Simulation summary

Pt4GeSi3 in Pm, -1.2% biaxial strain in the (100) plane by DFT (r2SCAN) => average volume per atom 15.3 Å3/atom
Co2MoB4 in Immm, -3% biaxial strain in the (010) plane by vdW-DF-cx => average volume per atom 7.8 Å3/atom; vs expt.: unstrained Co2MoB4 (Immm): volume = 8.34 Å³/atom (diffraction)
LuLaSi2O7 in C2 by SevenNet-0 (machine-learned potential) => average volume per atom 13.7 Å3/atom
Zn2Sc2S5 in P-3m1 by vdW-DF-C09 => average volume per atom 18.4 Å3/atom
WNb3O8 in Cmmm, at 6 GPa by DFT (PBEsol) => average volume per atom 11.2 Å3/atom
wurtzite zinc telluride in P6_3mc by DFT (PBE) => average volume per atom 29.6 Å3/atom; vs expt.: volume = 27.59 Å³/atom (diffraction)
In4NPAs2 in Pm, +1.2% uniaxial strain along [010] by GFN1-xTB (tight binding) => average volume per atom 24.4 Å3/atom
Al2YLaO6 in R32 by MACE-MPA-0 (machine-learned potential) => average volume per atom 10.8 Å3/atom
ordered Ga0.5Al0.5Sb in R3m by MACE-MPA-0 (machine-learned potential) => average volume per atom 29.9 Å3/atom
MnFe3 in C2/m, at 2 GPa by MEAM (force field) => average volume per atom 11.8 Å3/atom
ordered Hf0.25Zr0.75S2 in R-3m by SevenNet-0 (machine-learned potential) => average volume per atom 20.4 Å3/atom
Pb5C4Ge in P3m1, at 1 GPa by DFT (r2SCAN) => average volume per atom 20.8 Å3/atom
ordered Hf0.75Zr0.25O2 in P4/mmm by DFT (r2SCAN) => average volume per atom 10.8 Å3/atom
Ti3SiO8 in P2/m by SevenNet-l3i5 (machine-learned potential) => average volume per atom 10.0 Å3/atom
ordered W1.5Mo1.5BP in Amm2, -2% biaxial strain in the (001) plane by DFT (PBEsol) => average volume per atom 12.4 Å3/atom
Si4CGe3 in Amm2, +1.5% uniaxial strain along [100] by PET-OMAD-S (machine-learned potential) => average volume per atom 18.2 Å3/atom
ScInAlGaN4 in Imma, +0.8% biaxial strain in the (010) plane by DFT (PBEsol) => average volume per atom 10.5 Å3/atom
AuPtCs2O6 in Fm-3m, at 5 GPa by PET-OMat-S (machine-learned potential) => average volume per atom 14.8 Å3/atom
layered hexagonal aluminum nitride by DFT (PBE) => average volume per atom 10.0 Å3/atom; vs expt.: AlN (P63mc): volume = 10.43 Å³/atom (diffraction)
ordered Sn0.25Ge0.25Si0.5O2 in P1, -1.2% biaxial strain in the (001) plane by DFT (PBEsol) => average volume per atom 15.1 Å3/atom
tetragonal strontium hafnate in I4/mcm by RPBE => average volume per atom 14.4 Å3/atom
β-quartz silicon dioxide by PET-MAD-S 1.6+D3(BJ) (machine-learned potential) => average volume per atom 13.6 Å3/atom; vs expt.: volume = 13.23 Å³/atom (diffraction)
NbPbO3 in Pm-3m by DFT (PBEsol) => average volume per atom 13.2 Å3/atom
ordered Hf0.5Ti0.5Si in Pmn2_1 by DFT (PBEsol) => average volume per atom 15.6 Å3/atom
Sc4YN5 in C2/m, -3% biaxial strain in the (010) plane by DFT (PBE) => average volume per atom 11.7 Å3/atom
TiGeSi2O8 in Immm, -1% biaxial strain in the (100) plane by rSCAN => average volume per atom 8.7 Å3/atom
ordered AlAs0.75P0.25 in P-43m by SCAN => average volume per atom 22.2 Å3/atom
ordered Sc0.5In0.5N in Amm2 by DFT (PBEsol) => average volume per atom 11.9 Å3/atom
Mo3Sb7 in Im-3m by PET-OMAD-S (machine-learned potential) => average volume per atom 21.5 Å3/atom
ordered AlP0.5As0.5 in Pmn2_1 by GFN1-xTB (tight binding) => average volume per atom 21.5 Å3/atom
ScAlO3 in Cm, -3.6% uniaxial strain along [001] by rigid-ion Morse (force field) => average volume per atom 11.1 Å3/atom; vs expt.: unstrained ScAlO3 (Pnma): volume = 9.30 Å³/atom (283 K, diffraction)
1T-tin(IV) sulfide, -0.8% biaxial strain in the (0001) plane by PBE+D3 => average volume per atom 23.0 Å3/atom